CaPdBN [P4/nmm], (110) biaxial strain, ε = +2% | rMS-RPBEl | volume: 14.2 Å³/atom
C₄N₅S₃ [P1̄] | r2SCAN+D3(BJ) | volume: 13.5 Å³/atom; vs observed: volume 14.26 Å³/atom (293 K, diffraction)
ZrScB₄ [P6/mmm] | DFT-PBEsol | volume: 10.0 Å³/atom
Pb₄CdTe₅ [C2/m], under 1.5 GPa | DFT-HSE06 | volume: 32.1 Å³/atom
Sn4S3Te [Amm2] | SevenNet-0 (machine-learned potential) | volume: 28.0 Å³/atom
Al₅PtPd₂ [I4/mmm] | DFT-PBEsol | volume: 14.5 Å³/atom
TiPt₃Au₂ [Cmmm] | DFT-r2SCAN | volume: 15.9 Å³/atom
ZrRh₆Al [P4/mmm], (001) biaxial strain, ε = +2% | SevenNet-0 (machine-learned potential) | volume: 15.0 Å³/atom
TaW2AlC2 [P63/mmc] | DFT-PBEsol | volume: 12.5 Å³/atom
Fe5CoPd6 [Immm] | PET-OMat-S (machine-learned potential) | volume: 13.7 Å³/atom
HfZrTaSe₆ [R3] | r2SCAN+D3(BJ) | volume: 24.0 Å³/atom
PdNiCuSn [Pmmm] | N12 | volume: 14.1 Å³/atom